Simulation summary

chalcopyrite CdGeP2 (space group I-42d), (110) surface, 10.1 Å film | DFT-PBEsol | electron affinity 4.49 eV [experiment: CdGeP2 (chalcopyrite, I-42d): electron affinity 3.98 eV]
Al2PAs (space group P3m1) | DFT (r2SCAN) | lattice constant a 3.932 Å | lattice constant c 6.467 Å | density 3.066 g/cm³ | mean distance to the nearest neighbour 2.395 Å | mean distance from P to its 4 nearest neighbours 2.390 Å
Li3Ga2 (space group R-3m) | DFT (LDA) | density of states within about 0.2 eV of the Fermi level 0.192 states/eV per atom
GeSi3 (space group P3m1), neutral Si vacancy (next to 1 Ge and 3 Si), 72-atom cell | DFT (r2SCAN) | mean outward shift of the defect site's first shell of neighbours -0.109 Å | largest shift of a host atom 0.247 Å
indium aluminum phosphide (In2AlP3) (space group P3m1), neutral interstitial F atom (F_i), 24-atom host supercell | DFT-PBE | largest shift of a host atom 0.329 Å
Cr2IBr5, ultrathin sheet | DFT (r2SCAN) | largest spin moment on one atom 2.826 μB
(001)-oriented TiSi2-type titanium digermanide surface, thickness t = 6.6 Å | DFT-PBE | work function 4.10 eV
PtS2 (space group P-3m1), sheet, 3 layers | rev-vdW-DF2 | calculated band gap 0.57 eV [experiment: PtS2 (1T layered, P-3m1): band gap 1.03 eV (few layers, film, 3.8 nm, 77 K, STS)]
CuI (copper iodide) (space group R3m), Zn-for-Cu substitution (Zn_Cu) (site 4 of 4), doped with 25% zinc | rSCAN | net spin moment of the cell 0.994 μB | largest spin moment on one atom 0.300 μB
MoSeTe (space group P63mc), sheet, 1 layer | DFT-PBE (remark: doubtful) | ionization potential 5.50 eV
LaO (space group Fm-3m) | DFT-PBEsol | lattice constant a 5.092 Å | density 7.793 g/cm³ | mean distance to the nearest neighbour 2.546 Å | shortest distance between two atoms 2.546 Å [experiment: a = 5.145 Å (polycrystal, 295 K, synchrotron powder XRD)]
copper aluminum iodide (CuAlI4) (space group C2/m), ultrathin sheet, layer count 2 | PBE+D3(BJ) | electron affinity 4.21 eV